Computed values

barium cadmium iron hydride (BaCdFeH6) (space group F-43m); PBE (remark: doubtful); electron band mass 1.40 m0
ordered In0.5Ga0.5N (space group P4/mmm); MACE-MPA-0 (machine-learned potential); bulk modulus B 184 GPa
Hf2VN3 (space group I4/mmm), on the lattice of Hf2ZrN3; PBE (remark: doubtful); DOS within ~0.2 eV of E_F 0.439 states/eV per atom
bcc elemental tantalum; PW91; DOS within ~0.2 eV of E_F 1.350 states/eV per atom; mean Fermi speed 5.934 10⁵ m/s
strontium hafnium manganese oxide (Sr2HfMnO6) (space group P4/mmm), starting symmetry: Pmmm; AM05 (remark: doubtful: it includes the strain energy of another functional's geometry); enthalpy of formation -2.88 eV/atom
CSi2O6 (space group C222); PBE; electron band mass 0.54 m0
Cs2IBr (space group Fm-3m); PBEsol; cell parameter a 8.789 angstrom; ρ_calc 4.623 g/cm^3; avg. NN distance r_NN 3.806 angstrom; smallest first-neighbour distance of iodine 3.806 angstrom; longest I–X distance (X = first-shell neighbor) 3.806 angstrom
Pb4SnS3Se2 (space group I4mm); r2SCAN (remark: doubtful: the gap is so narrow that the bands may be inverted); electron band mass 0.21 m0
AlBN2 (space group C2/m); rVV10; cell parameter a 13.74 angstrom; lattice parameter b 2.772 angstrom; unit-cell edge length c 5.018 angstrom; ρ_calc 2.390 g/cm^3; avg. NN distance r_NN 1.541 angstrom; ∠(a, c) of the conventional cell 106.8 °
ordered Ga0.5In0.5As0.5Sb0.5 (space group P3m1); PBE+D3; mean atomic volume 29.6 Å^3/atom
CSiO4 (space group F-43m); MACE-MPA-0+D3(BJ) (machine-learned potential); bulk modulus B 186 GPa
lead tin telluride (Pb4SnTe5) (space group I4/mmm); PET-MAD-S 1.6 (machine-learned potential); elastic stiffness constant C44 9.86 GPa; Hill-averaged Poisson ratio 0.277; aggregate compressional wave velocity V_P 2.938 km s⁻¹; polycrystalline shear wave velocity 1.632 km s⁻¹; Debye temperature Θ_D from the average sound velocity 166.0 K
C49 hafnium digermanide; r2SCAN; cell parameter a 3.783 angstrom; lattice parameter b 15.00 angstrom; unit-cell edge length c 3.746 angstrom; ρ_calc 10.12 g/cm^3; avg. NN distance r_NN 2.666 angstrom; smallest first-neighbour distance of germanium 2.582 angstrom; vs measured: a = 3.793 Å (polycrystal, powder X-ray diffraction, on the paper's own axes)
GeTi3C3Sn (space group P3m1); r2SCAN (remark: doubtful: it includes the strain energy of another functional's geometry); enthalpy of formation -0.11 eV/atom
MoTiSe3Te (space group P21/m), ε_[100] = -1%, uniaxial; rev-vdW-DF2; cell parameter a 6.148 angstrom; lattice parameter b 3.452 angstrom; ρ_calc 6.340 g/cm^3; avg. NN distance r_NN 2.581 angstrom; smallest first-neighbour distance of selenium 2.519 angstrom; longest Se–X distance (X = first-shell neighbor) 2.569 angstrom
InAlN2 (space group Cm), +2.4% biaxial strain in the (100) plane, other dimensions held; r2SCAN; avg. NN distance r_NN 1.987 angstrom; smallest first-neighbour distance of indium 2.132 angstrom; longest In–X distance (X = first-shell neighbor) 2.235 angstrom
Au-In-Sn compound AuInSn3 (space group Cc), under biaxial strain of +0.5% in the (100) plane; r2SCAN; DOS within ~0.2 eV of E_F 0.412 states/eV per atom
ordered In0.5Al0.5Sb (space group P3m1), +5.4% [11-20]/[0001] shear strain; PET-OMat-S (machine-learned potential); frequency of the lowest Γ-point optical mode (negative values denote imaginary frequencies) 37.05 cm⁻¹
InB2N3 (space group Cmc21), +1.5% (100) biaxial strain, out-of-plane dimension fixed; PBEsol (remark: without LO-TO splitting); highest-frequency Γ mode without LO–TO splitting 1002 cm⁻¹
Fe2Co3Ni3 (space group Pmmm), +4.5% biaxial strain in the (001) plane, other dimensions held; PBE; DOS within ~0.2 eV of E_F 0.879 states/eV per atom; spin polarization near the Fermi level -64.40 %; highest spin magnetic moment among all atomic sites 2.779 μ_B
diantimony triselenide (space group Pnma), ε_[010] = +0.75%, uniaxial; PBE+D3(BJ); m_h* (harmonic average over directions) 0.404 m0; strain energy 0.285 meV per atom; uniaxial stress σ (positive in tension) 0.484 GPa
D022 niobium trialuminide, ε_[001] = +1.2%, uniaxial; PW91; mean atomic volume 16.2 Å^3/atom
scandium hafnium tantalum oxide (ScHf2TaO8) (space group I-4), under biaxial strain of +1% in the (001) plane; PBEsol; frequency of the lowest Γ-point optical mode (negative values denote imaginary frequencies) 65.36 cm⁻¹; ε_∞ (isotropic average) 5.352; long-wavelength refractive index n_∞ averaged over polarisation directions 2.313; n_e − n_o -0.122
cobalt nickel silicide (Co3NiSi4) (space group R3), at p = 6 GPa; PBEsol; calculated energy gap 0.00 eV